compound  space group  system  theory  mean atomic volume [Å^3/atom]  lab value
8H-zinc monosulfide  No. 186  -  Stillinger-Weber (force field)  19.7  volume 19.71 Å³/atom (8-layer polytype, diffraction)
2H-tungsten(IV) selenide  -  at 0.5 GPa  PBE+D3(BJ)  19.7  WSe2 (P63/mmc) at ambient pressure: volume 20.26 Å³/atom (diffraction)
AlGaInN3  No. 156  -  GGA-PBE  12.8  -
cubic zirconium(III) nitride  -  -  GGA-PBEsol  11.8  volume 11.99 Å³/atom (diffraction)
Cu7Ag2Au3  No. 115  -  PET-OMat-S (machine-learned potential)  14.4  -
Zr2CN  Fmmm  -  GGA-PBE  12.7  -
TiRb3F7  No. 127  -  PET-OMAD-S (machine-learned potential)  17.6  volume 18.28 Å³/atom (diffraction)
MgZnCl4  P2/m  -  PBE+D3(BJ)  21.6  -
hafnium zirconate (HfZrO4)  No. 7  +1.5% biaxial strain in the (100) plane  GGA-PBE  12.1  -
GaInSc2Cd2O8  No. 12  -3% biaxial strain in the (010) plane  PET-OMat-S (machine-learned potential)  12.9  -
Zn3BeTe4  No. 9  -  GGA-PBE  27.5  -
YbNaS2  No. 166  -  SevenNet-0+D3(BJ) (machine-learned potential)  21.9  volume 22.07 Å³/atom (diffraction)
KMgScH6  P-6m2  -  GGA-PBEsol  9.8  -
dichromium tritelluride (Cr2Te3)  No. 148  -0.5% biaxial strain in the (11-20) plane  MACE-MPA-0 (machine-learned potential)  25.6  unstrained Cr2Te3 (P-31c): volume 24.27 Å³/atom (diffraction)
AlIn3Sb4  No. 8  Cm order with 42% unlike pairs  PET-OMAD-S (machine-learned potential)  33.1  -
SnSi3C4  No. 156  +3% biaxial strain in the (0001) plane  GGA-PBE  12.5  -